PET-OMAD-S+D3(BJ) (machine-learned potential) gives Sb2SeTe2 (space group P2/m) a volume of 28.0 Å³ per atom. Experimentally, Sb2SeTe2 (R-3m) has a volume of 30.32 Å³/atom (302 K, diffraction).
PET-OMAD-S (machine-learned potential) predicts that In1 Mg2 Pd1 (space group P4/mmm) has a volume of 18.2 Å³ per atom.
GGA-PBEsol gives Dy1 O4 Ta1 (space group P2/c) (remark: not the ground state) a volume of 12.2 Å³ per atom. Experimentally, it has a volume of 12.36 Å³/atom (diffraction).
r²SCAN gives Al1 Ca2 Ga1 In2 Mg10 (space group C2) a volume of 23.4 Å³ per atom.
r²SCAN gives Pt1 Si2 Ti1 (space group Pmn2₁) a volume of 14.4 Å³ per atom.
r²SCAN gives Br2 Cl4 Tl2 W1 (space group C2/m) a volume of 28.0 Å³ per atom.
PET-OMat-S (machine-learned potential) predicts that WSi2C3 (space group I-4m2) has a volume of 11.4 Å³ per atom.
SCAN+rVV10 gives Ba1 Ca1 O4 Sr2 (space group P4/mmm) a volume of 17.5 Å³ per atom.
GGA-PBEsol predicts that Co3 Cr2 Fe3 Mn3 Si5 (space group R3m) (remark: doubtful) has a volume of 10.7 Å³ per atom.
GGA-PBEsol predicts that Al1 Nb6 Sn1 (space group Pm3̄) has a volume of 17.6 Å³ per atom.
GGA-PBEsol gives Cl6 Cu1 In1 La1 Tl1 (space group R3) a volume of 28.2 Å³ per atom.
r²SCAN predicts that Co2 Ge1 (space group Pnma) (remark: doubtful) has a volume of 11.3 Å³ per atom.
PET-OMat-S (machine-learned potential) predicts that TiNb2Mo3 (space group P4/mmm) has a volume of 16.6 Å³ per atom.
PET-OMat-S (machine-learned potential) gives Co1 Li1 O2 (space group P6₃/mmc) a volume of 8.3 Å³ per atom. Experiment gives Co1 Li1 O2 (R-3m) a volume of 8.06 Å³/atom (diffraction).
PET-MAD-S 1.6 (machine-learned potential) gives Cl5 Cs1 Rb1 Tl1 (space group Imm2) a volume of 35.3 Å³ per atom.
r²SCAN gives Heusler TiNi₂Ga (space group Fm3̄m) a volume of 12.4 Å³ per atom. Experimentally, it has a volume of 12.71 Å³/atom (diffraction).
HSE12s predicts that N1 Ta1 (space group P6₃/mmc) has a volume of 10.4 Å³ per atom. In the lab, it shows a volume of 9.89 Å³/atom (diffraction).
GGA-PBEsol predicts that Co4 Ni2 Pd1 Pt5 (space group Imm2) has a volume of 12.9 Å³ per atom.
EAM (force field) predicts that TaW8 (space group I4/mmm) has a volume of 16.0 Å³ per atom.
r²SCAN+D3(BJ) predicts that Cr2Te2BrI (space group Pmm2) has a volume of 28.1 Å³ per atom.
PET-OMat-S (machine-learned potential) predicts that Ni3 Sc2 Si1 (space group P6₃/mmc) has a volume of 13.8 Å³ per atom.
r²SCAN predicts that Cr1 V3 (space group P4/mmm) has a volume of 12.7 Å³ per atom.
PET-MAD-S 1.6 (machine-learned potential) predicts that Ag4 Ga3 (space group Cm) has a volume of 17.2 Å³ per atom.
r²SCAN predicts that Ag1 Al1 Zr1 (space group P6̄2m) has a volume of 18.7 Å³ per atom.